First-principles data

Formula & Symmetry & Case & Method & Remark & Result & measured \\
\hline
orthorhombic Pb₂TiSnO₆ & Amm2, no. 38 & under +3.6% shear between [010] and [001] & TPSS & doubtful: the cells may differ in a second way, such as a distortion that only some of them made, so their differences needn't come from the stated change & hole conductivity effective mass (directional harmonic mean) 0.781 m_e & - \\
tetragonal CoCuAg₂ & P4/mmm, no. 123 & - & PBEsol & - & ΔEf 0.30 eV/atom & - \\
cubic SnSi₂ & Fm-3m, no. 225 & - & PET-OMat-S (machine-learned potential) & - & ΔEf 0.74 eV/atom & - \\
Pb2SeTe & R-3m & - & TASK & - & theoretical energy band gap 1.38 eV & PbSe0.5Te0.5 (alloy, Fm-3m): band gap 0.3 eV (300 K, optical gap) \\
ZnTe & P63mc & at 2 GPa & HSE06@PBE & - & theoretical lowest direct band-gap energy E_dir 2.430 eV & ZnTe (F-43m) at ambient pressure: band gap 2.2 eV (approximate) \\
tetragonal La₂PdCuSb₄ & P-4m2, no. 115 & under +3% shear between [110] and [001] & PBEsol & - & DOS within ~0.2 eV of EF 0.438 states/eV per atom; strain energy Es 2.056 meV/atom; shear stress τ 0.912 GPa & - \\
beta-CsCl & - & - & HSEsol & - & theoretical energy band gap 6.18 eV & CsCl (Pm-3m): band gap 8.2 eV \\
trigonal SiSn & P-3m1, no. 164 & - & rSCAN & - & atomic volume 26.9 Å^3/atom & - \\
B2 MgY & Pm-3m & - & AM05 & - & DOS within ~0.2 eV of EF 1.252 states/eV per atom; avg. Fermi velocity vF 2.894 10⁵ m/s & - \\
protoenstatite (MgSiO₃) & - & - & WC & - & theoretical energy band gap 4.86 eV & MgSiO3 (enstatite, Pbca): band gap 8.8 eV (300 K, normal-incidence specular reflectance) \\
orthorhombic GaAlSb₂ & Pmc2₁, no. 26 & - & PBEsol & - & electron band mass 0.03 m_e & - \\
monoclinic Y₂CdZrO₆ & P2₁/c, no. 14 & uniaxial strain ε = +3% along [100] & LDA & - & theoretical energy band gap 1.81 eV & - \\
tetragonal La₂MnSb₄ & P-4m2, no. 115 & under +5.4% shear between [100] and [001] & PET-OMat-S (machine-learned potential) & - & strain energy Es 8.129 meV/atom; shear stress τ 1.649 GPa & - \\
orthorhombic KTlAl₂F₈ & Cmmm, no. 65 & (001) biaxial strain, ε = +1% & PBEsol & - & electron band mass 0.76 m_e & - \\
cubic LiYCu₄ & F-43m, no. 216 & - & PBEsol & - & DOS within ~0.2 eV of EF 0.614 states/eV per atom & - \\
orthorhombic Na₂MnSi₂O₆ & Fdd2, no. 43 & - & PBE+U & - & magnetization M 0.46 Bohr magnetons per atom & - \\
orthorhombic SrCaTiMnO₆ & Pmmm, no. 47 & - & PBE & - & magnetization M 0.30 Bohr magnetons per atom & - \\
orthorhombic MgZnO₂ & Pmc2₁, no. 26 & uniaxial strain ε = -0.8% along [100] & LDA & - & atomic volume 11.6 Å^3/atom & - \\
α-BeI₂ & - & - & LDA & - & lowest optical-branch frequency at the BZ center (negative for an imaginary mode) 45.18 cm^-1 & - \\
Mn3Co3Sn2 & P-4m2 & -1.6% biaxial strain in the (001) plane & rSCAN & - & DOS within ~0.2 eV of EF 0.542 states/eV per atom; electron spin polarization in an energy window around EF -17.95 %; maximum local spin moment 3.419 μB & - \\
orthorhombic ZrTiNbN₃ & Imm2, no. 44 & (001) biaxial strain, ε = -0.8% & CHGNet 0.3.0 (machine-learned potential) & - & strain energy Es 0.849 meV/atom; average in-plane stress (tensile positive) -1.633 GPa & - \\
tetragonal Pb₄C₃Ge & P-4m2, no. 115 & - & PBE+D3(BJ) & - & atomic volume 22.2 Å^3/atom & - \\
monoclinic MnSe₂O₆ & P2₁/c, no. 14 & - & LAK & - & magnetization M 0.33 Bohr magnetons per atom & - \\
lithium niobite (LiNbO₂) & - & - & MACE-MPA-0 (machine-learned potential) & - & atomic volume 10.2 Å^3/atom & volume 9.66 Å³/atom (diffraction) \\